MnFeCo3Ni3 (#99), +0.75% equibiaxial strain in (001) / PBEsol / computed band gap: 0.00 eV
In2Ga2Se3Te (#156) / LDA / volume: 26.9 Å³ per atom
Y3ScO6 (#146) / HSE06 / computed band gap: 6.21 eV
In2AlP3 (#119) / PBE / hole mass (harmonic mean over directions): 0.203 m_e
Zn2ScAl3O8 (#166) / PBEsol / hole mass (harmonic mean over directions): 1.311 m_e
BaCaHfSnO6 (#216) / MACE-MPA-0+D3(BJ) (machine-learned potential) / volume: 13.9 Å³ per atom
Au4NF (#215), 2.5 GPa / B3LYP / computed smallest direct gap: 1.147 eV
ZrPd2NiGe4 (#6) / PBEsol / volume: 16.2 Å³ per atom
4H-silicon carbide, (0001) in-plane biaxial strain of +2.4%, no out-of-plane cell relaxation / non-SCC DFTB (tight binding) (remark: without LO-TO splitting) / top optical phonon: 754 cm⁻¹ [measured: unstrained SiC (3-layer polytype, F-43m): highest zone-centre phonon 795 cm⁻¹ (Raman)]
molybdenum diselenide, 2D sheet / PBE+rVV10L / electron affinity: 3.84 eV
hcp lithium (#194), under uniaxial strain of -2% in the [11-20] direction / MEAM (force field) / lowest optical phonon at the zone centre (negative if imaginary): 118.4 cm⁻¹
PtPdSi2 (#31), under uniaxial strain of -1% in the [100] direction / PBEsol / lattice constant a: 3.524 Å / lattice constant b: 5.565 Å / lattice constant c: 5.992 Å / density: 10.11 g/cm³ / mean distance to the nearest neighbour: 2.425 Å / shortest distance from Pt to its first shell of neighbours: 2.433 Å
Y4Ti3SnO14 (#166), shear strain of +3% between the [1-100] and [11-20] directions / r²SCAN / computed band gap: 3.44 eV
GaAlO3 (#146) / PBE (remark: doubtful) / hole mass (harmonic mean over directions): 2.080 m_e
Zn4SnSiO8 (#10) / rigid-ion Morse (force field) / shear modulus (Hill average): 65.85 GPa / Young's modulus (Hill average): 173.3 GPa / Poisson's ratio (Hill average): 0.316 / longitudinal speed of sound in a polycrystal: 6.223 km/s / transverse speed of sound in a polycrystal: 3.228 km/s / elastic Debye temperature: 498.2 K
ZrO2 (Pca21), +1.6% uniaxial strain along [001] / rigid-ion Morse (force field) / energy relative to the unstrained cell: 3.879 meV/atom / uniaxial stress, positive in tension: 6.835 GPa
YGaN2 (#123) / PET-OMat-S (machine-learned potential) (remark: without LO-TO splitting) / top optical phonon: 530 cm⁻¹
face-centered cubic rhodium / PBE / density: 12.14 g/cm³ / mean distance to the nearest neighbour: 2.710 Å / lattice constant a: 3.833 Å / mean distance from the Rh site to its 12 nearest neighbours: 2.710 Å [measured: density 12.41 g/cm³ (at STP), a = 3.804 Å (fcc, 298 K)]
wurtzite zinc sulfide (#186), -1% equibiaxial strain in (10-10) / PBE+D3(BJ) / computed smallest direct gap: 2.106 eV [measured: unstrained ZnS (2H, P63mc): band gap 3.91 eV (2 K, gap at Gamma)]
NaBiTiSnO6 (#146), under uniaxial strain of -1% in the [11-20] direction / PET-OMat-S (machine-learned potential) / energy relative to the unstrained cell: 0.684 meV/atom / uniaxial stress, positive in tension: -1.711 GPa
argutite (germanium dioxide), 3 GPa / vdW-DF-cx (remark: doubtful: the differences between the cells may be largely numerical noise or rounding) / lowest optical phonon at the zone centre (negative if imaginary): 60.47 cm⁻¹
AlInO3 (#161), under uniaxial strain of -4.5% in the [11-20] direction, other dimensions fixed / LDA / mean distance to the nearest neighbour: 1.880 Å / shortest distance from O to its first shell of neighbours: 1.824 Å / longest distance from O to its first shell of neighbours: 2.273 Å
Sn3SiO8 (#156) / revPBE / computed smallest direct gap: 1.831 eV
Ti8Si5Ge3 (#10), under uniaxial strain of +3% in the [001] direction, other dimensions fixed / PBEsol / mean distance to the nearest neighbour: 2.643 Å / shortest distance from Si to its first shell of neighbours: 2.609 Å / longest distance from Si to its first shell of neighbours: 3.057 Å